DFT results

Calculations on In2AlI7 (P1) with r2SCAN+rVV10 yield a density of 4.41 g/cc, a ΔE vs. competing phases of 26 meV/atom and a cohesion energy of 2.56 eV per atom.

With DFT-PBEsol, we obtain for tetragonal barium strontium molybdenum oxide BaSrMo2O6 (#123) an atomic volume of 12.6 Å³ per atom.

Calculations on orthorhombic RhO(OH) (#19) with r2SCAN+rVV10 yield a net spin moment of 0.00 Bohr magnetons per atom.

Calculations on rhombohedral silver iodide AgI2 (#166) with DFT-PBE yield a calculated band gap of 0.38 eV.

With DFT-PBE, we obtain for Fe6SiP2 (P-6) a formation enthalpy of -0.41 eV per atom.

With DFT-HSE06, we obtain for orthorhombic Ti3N3IBr2 (#59) a calculated smallest direct band-gap energy E_g,dir of 1.38 eV.

Experimentally, Li4SiO4 (P21/m) has a formation enthalpy of -556.9 kcal/mol (298 K). With a learned potential, on a structure that the potential relaxed and DFT didn't, we obtain for monoclinic Li4SiO4 (#8) a MLIP-relaxed volume (no DFT relaxation) of 9.02 Å³ per atom, a MLFF formation energy E_form of the MLFF-optimised structure without DFT re-optimisation of -2.635 eV per atom and an energy relative to competing phases from a machine-learning potential, on a geometry optimized with the potential but not with DFT of 46 meV/atom.

Calculations on monoclinic Hg3Re2O8S2 (#15) with DFT-HSE06 yield an atomic volume of 20.6 Å³ per atom.

Calculations on Li3AlO3 (P-31m) with DFT-r2SCAN yield a G-modulus of 81.6 GPa and an elastic modulus (E) of 195 GPa.

Calculations on cubic cesium vanadium antimonide CsV4Sb12 (#204) (double counting: fixed, kelvin: 600) with PBEsol+DMFT at 600 K with a fixed double counting yield a DMFT magnetic-ion character of the band-edge states (lesser of the two edge values, 0 if there is no gap or a broad band defines it) of 0.0 %.

With DFT-r2SCAN, we obtain for Ta4NiSi (P4/mcc) a formation enthalpy of -0.44 eV per atom.

Measurements on TlCrO3 (Pnma) find an ordered moment of 2.46 μB (for Cr, 1.5 K, neutron powder diffraction). Calculations on hexagonal thallium chromium oxide TlCrO3 (#182) with r2SCAN+U yield a highest magnetic moment on any atom of 2.33 μ_B, a μ_0M of 0.00 T and a min(E_non-FM) − E_FM of -175 meV per magnetic atom.

With DFT-r2SCAN, we obtain for tetragonal tantalum molybdenum antimonide Ta4MoSb2 (#139) a net spin moment of 0.00 Bohr magnetons per atom.

As measured, Na2TiO3 (phase not stated) has a density of 3.19 g/cm³. With DFT-r2SCAN, we obtain for monoclinic sodium titanium oxide Na2TiO3 (#15) a density of 3.69 g/cc, a ΔE vs. competing phases of 109 meV/atom and a cohesion energy of 5.11 eV per atom.

With r2SCAN+rVV10, we obtain for rhombohedral TlAsTe2 (#166) a net spin moment of 0.00 Bohr magnetons per atom.

Calculations on CuMg2ScS4 (P4/mmm) with DFT-r2SCAN yield an atomic volume of 17.3 Å³ per atom.

In experiments on Ag2O (Pn-3m), the volume is 17.50 Å³/atom (diffraction). With DFT-PBE, we obtain for Ag2O (Pmmm) an atomic volume of 15.0 Å³ per atom.

With DFT-PBE, we obtain for orthorhombic titanium cobalt silicide Ti3Co4Si4 (#71) a G-modulus of 99 GPa and an elastic modulus (E) of 252 GPa.

With r2SCAN+rVV10, we obtain for CuBO2 (R-3m) an atomic volume of 7.5 Å³ per atom.

With DFT-r2SCAN, we obtain for tetragonal Bi2ThO4F2 (#139) an atomic volume of 14.8 Å³ per atom.

With DFT-PBE, we obtain for cubic lithium manganese iron germanide LiMnFeGe (#216) a formation enthalpy of -0.10 eV per atom.

Calculations on cubic lithium chromium sulfide LiCrS (#216) with DFT-HSE06 yield a calculated band gap of 1.25 eV.

With r2SCAN, from the Fermi surface, we obtain for orthorhombic HfNiBe intermetallic (#62) a direction-averaged plasma frequency of 3.25 eV.

With G0W0 from r2SCAN, we obtain for orthorhombic GeHCl3 (#62) (start: r²SCAN) a min. E_g^dir (G0W0, r2SCAN start) of 8.25 eV and a minimum direct gap minus fundamental gap from G0W0 on top of r2SCAN of 0.06 eV.

With DFT-r2SCAN, we obtain for cubic NiRhZnAl intermetallic (#216) a net spin moment of 0.00 Bohr magnetons per atom.

Calculations on hexagonal TmMg3 intermetallic (#194) with DFT-PBE (remark: 4f levels left out) yield a calculated band gap of 0.00 eV.

Calculations on triclinic mercury rhenium oxide Hg3ReO6 (#2) with r2SCAN+rVV10 yield a density of 8.36 g/cc and a cohesion energy of 3.75 eV per atom.

Calculations on Pt2CdZn3 (Cmmm) with DFT-r2SCAN yield a density of 10.56 g/cc, a ΔE vs. competing phases of 23 meV/atom, a cohesion energy of 3.27 eV per atom and a total DOS at the Fermi energy of 0.25 per eV per atom.

With DFT-PBE, we obtain for tetragonal AlB3O6 (#109) an atomic volume of 38.8 Å³ per atom.

With DFT-r2SCAN, we obtain for rhombohedral Cd2Re6O3N9 (#146) an atomic volume of 12.6 Å³ per atom.

With DFT-HSE06, we obtain for tetragonal cesium lanthanum gallium oxide CsLa2GaO5 (#140) a net spin moment of 0.00 Bohr magnetons per atom.

Calculations on tetragonal Sm2Mg3Cd intermetallic (#123) with the free ion's multiplets yield an effective magnetic moment of the free f ion at 300 K of 1.6 μ_B.